[HSE12s] Sr₄ZnCdGe₄O₂S₁₂ (P4̄): calculated E_g = 3.8 eV
[MACE-MPA-0 (machine-learned potential)] Mg₆Ni₈ZnCd (Cmmm) (remark: doubtful: it relaxed to a cell whose proportions differ from the given one's by over 8%): volume = 14 Å3/atom
[MS-B86bl] Na2LiMnH6 (P-3m1): net magnetic moment μ = 0.2 μB/atom
[r2SCAN] CoPtNi₃Al₅ (I4mm): average DOS within approximately ±0.4 eV of the Fermi level = 0.483 states/eV per atom, total energy with respect to the P4mm configuration with 18% unlike-atom pairs = 8.562 meV per atom
[rVV10] C₃H₆N₁₀Te₃ (P1), at 2 GPa: volume = 12 Å3/atom
[HSE06] K₂CdGe (Cmcm): lattice parameter a = 10.62 Å, b-axis length = 8.186 Å, c-axis lattice parameter = 6.359 Å, ρ_calc = 3.164 g cm⁻³, nearest-neighbor distance averaged over all atoms = 3.118 Å, minimum first-shell coordination distance d_min of K = 3.615 Å
[r2SCAN] LaCoIn₅ (P4/mmm), +2.25% shear strain between [100] and [001]: average DOS within approximately ±0.2 eV of the Fermi level = 0.368 states/eV per atom, strain energy E_s = 1.233 meV per atom, σ_shear = 0.753 GPa
[r2SCAN] V₅Pd (P4/mmm): formation energy per atom = -0.1 eV atom⁻¹
[PBEsol+DMFT] corundum-type dititanium trioxide, -1.5% uniaxial strain along [1-100]: highest long-lived on-site d-electron moment in the paramagnetic (PM) phase = 0.170 μ_B, maximum instantaneous local moment of a d shell = 1.333 μ_B, quasi-particle mass in units of the bare band mass = 1.374
[HSE06+D3] Nb2O5 (P-1): volume = 13 Å3/atom; vs experimental value: Nb2O5 (C2/c): volume = 11.91 Å³/atom (diffraction)
[r2SCAN] Sr₂ScCuO₆ (Fm3̄m), on the lattice of Sr2ScAuO6: nearest-neighbor distance averaged over all atoms = 2.128 Å, average nearest-neighbor distance at the 6-coordinate Cu site = 1.927 Å
[Stillinger-Weber (force field)] Hg₃ZnS₂Se₂ (P3m1): polycrystalline shear modulus in the Voigt-Reuss-Hill approximation = 23.96 GPa, polycrystalline Young's modulus (Hill) = 64.03 GPa, second-order elastic constant C11 = 98.76 GPa, second-order elastic constant C12 = 51.24 GPa, second-order elastic constant C13 = 45.28 GPa, second-order elastic constant C33 = 104.6 GPa
[vdW-DF3-opt1] SrAuSn2 (Cmcm): average DOS within approximately ±0.2 eV of the Fermi level = 0.364 states/eV per atom
[HSEsol] RuCu₃Al₆ (P3m1): average DOS within approximately ±0.2 eV of the Fermi level = 0.165 states/eV per atom
[r2SCAN] CdSn₄S₅ (I4/mmm): volume = 25 Å3/atom
[HSE06] Na3Ag3Sb2 (R-3m): formation energy per atom = -0.3 eV atom⁻¹